DFT results

Compound; Symmetry; System; Method; Thermodynamic driving force for aqueous decomposition at pH 7 and a potential of 1.23 V [eV/atom]; Atomic fraction lost to dissolution or gas evolution at pH 7 and 1.23 V (excluding O and H) [%]; Volume ratio of oxygen-containing solid products to the parent phase at pH 7 and 1.23 V
Lu15TaW7TcO48; P1; pH: 7; a Pourbaix diagram (r2SCAN, with tabulated energies of ions and oxides); 0.06; 92; 0.1